Calculations on dicesium sulfide (Cs2S) (P6_3/mmc) with PBE+D3 yield a C33 of 22.18 GPa and a C44 of 11.53 GPa. In the lab, Te (P3121) shows a band gap of 0.33 eV. With SCAN, we obtain for trigonal tellurium a calculated bandgap of 0.15 eV. Calculations on sodium metaantimonate (NaSbO3) (Pm-3m) with PBE (remark: doubtful) yield a density of states within about 0.2 eV of the Fermi energy of 0.087 states/eV per atom. Calculations on ScCu2InO4 (C2/m) with PBEsol yield a formation enthalpy of -1.75 eV per atom. Calculations on CsFeTlF6 (Imma) with PBE+U yield an average volume per atom of 19.3 Å³ per atom. With PET-MAD-S 1.6 (machine-learned potential), we obtain for AlBP2 (P3m1) a shear modulus (VRH average) of 71.24 GPa, a Hill Young's modulus EH of 171.5 GPa, a C11 of 180.7 GPa, a C12 of 38.48 GPa, a C13 of 40.98 GPa and a C33 of 283.0 GPa. Calculations on ordered MoS0.5Se1.5 (P-3m1) (P-3m1-type order, 5% pairs of dissimilar atoms) with GFN1-xTB (tight binding) (remark: doubtful: it relaxed to a cell whose proportions differ from the given one's by over 8%) yield an average volume per atom of 19.7 Å³ per atom. Calculations on Li2CuBi (Fm-3m) (at 12 GPa) with PET-MAD-S 1.6 (machine-learned potential) yield an average volume per atom of 13.9 Å³ per atom. With EAM (force field), we obtain for Ni3Cu5 (P2/m) (biaxially strained by -0.75% in the (010) plane) an average volume per atom of 11.5 Å³ per atom. Calculations on AlB3N4 (P-43m) with r2SCAN yield a calculated Eg (direct) of 4.180 eV. Calculations on AuCu7O4 (P2/m) with PBEsol+D3(BJ) (remark: doubtful: it includes the strain energy of another functional's geometry) yield a formation enthalpy of -0.19 eV per atom. Experiment gives WSSe (P3m1) a highest zone-centre phonon of 422 cm⁻¹ (film, 1 layer, 10 K, Raman). Calculations on WSSe (P-6m2) (under an applied pressure of 4.5 GPa) with PBE+D3(BJ) (remark: without LO-TO splitting) yield a highest phonon wavenumber at q = 0 (without LO–TO splitting) of 441 cm^-1. Calculations on a free-standing 2D crystal of diarsenic triselenide (As2Se3) (uniaxial ΔL/L0 = -1.2% along the in-plane direction orthogonal to a shortest lattice vector) with PBE0@PBE yield a CBM depth below vacuum of 4.05 eV. Calculations on NaCl-type calcium monoselenide with r2SCAN yield an average volume per atom of 26.1 Å³ per atom. Calculations on LiPt2CuO6 (R32) with AM05 (remark: doubtful) yield a formation enthalpy of -0.67 eV per atom. Calculations on CoPtCu (P3m1) (biaxially strained by -1.6% in the (0001) plane) with EAM (force field) yield an average volume per atom of 12.2 Å³ per atom.